crystal	space group	case	theory	remark	result	experimental value
GeAsSe	-	2D sheet, +1% biaxial strain in its plane	HSE06+D3(BJ)	-	theoretical lowest direct bandgap 2.752 eV	-
CrCoCl4	Cmmm	at 2 GPa	LDA	-	theoretical energy band gap 0.00 eV	-
tetragonal Hf3PbBa2O9	P4/mmm	-	GGA-PBE	-	formation energy per atom -3.03 eV atom⁻¹	-
AlSb	F-43m	+1.5% biaxial strain in the (111) plane	GGA-PBE	-	theoretical lowest direct bandgap 1.034 eV	unstrained AlSb (zincblende, F-43m): smallest direct gap = 2.3 eV (0 K, at zone centre)
trigonal WSSe	P-3m1	-	GFN1-xTB (tight binding)	-	V/N 17.9 Å3/atom	-
tetragonal Al2CoRu	P4/mmm	-	PET-OMat-S (machine-learned potential)	-	V/N 12.7 Å3/atom	-
β-lead(IV) oxide	P42/mnm	-	r²SCAN	without LO-TO splitting	highest-frequency Γ mode without LO–TO splitting 637 1/cm	highest zone-centre phonon = 653 cm⁻¹ (Raman)
α-lithium metaaluminate	-	-1% biaxial strain in the (0001) plane	WC	-	total energy per atom referenced to zero strain 2.479 meV per atom; average in-plane stress (tensile positive) -4.982 GPa	-
La2O3	Ia-3	on the lattice of Gd2O3	GGA-PBE	-	average electron effective mass 0.72 mₑ	-
Mo2WS6	-	2D sheet, +1.2% biaxial strain in its plane	PET-OMAD-S (machine-learned potential)	-	total energy per atom referenced to zero strain 4.275 meV per atom; mean in-plane stress (σ_xx + σ_yy)/2 (negative in compression) 1.964 N/m	-
rhombohedral Pb2Mg2As3P	R3m	-	PET-MAD-S 1.6 (machine-learned potential)	-	shear modulus (VRH average) 19.72 GPa; Young's modulus E in the Hill approximation 51.58 GPa; C11 78.01 GPa; C12 37.41 GPa; C13 23.73 GPa; C33 77.30 GPa	-
rhombohedral Hg2SeTe	R-3m	-	GGA-PBEsol	-	D(E) averaged from about 0.2 eV below to about 0.2 eV above E_F 0.538 states/eV per atom; average v_F 6.814 10⁵ m/s	-
rhombohedral NbTaC2	R-3m	-2.25% uniaxial strain along [1-100], other dimensions held	r²SCAN	-	theoretical energy band gap 0.00 eV	-
Ba2TaRuO6	P4/mmm	-3% uniaxial strain along [100]	r²SCAN	-	D(E) averaged from about 0.2 eV below to about 0.2 eV above E_F 0.181 states/eV per atom; spin polarization around the Fermi energy -73.18 %; highest spin magnetic moment among all atomic sites 0.810 μ_B; total energy per atom referenced to zero strain 11.51 meV per atom; uniaxial stress (tension positive) -8.992 GPa	-
tetragonal Pb3S2Se	I4/mmm	+1.5% uniaxial strain along [001], other dimensions held	HSE06@PBE	-	theoretical energy band gap 0.77 eV	-
orthorhombic Zr3GeO8	Pmm2	-	rSCAN	doubtful	hole effective mass (harmonic mean over directions) 2.144 mₑ	-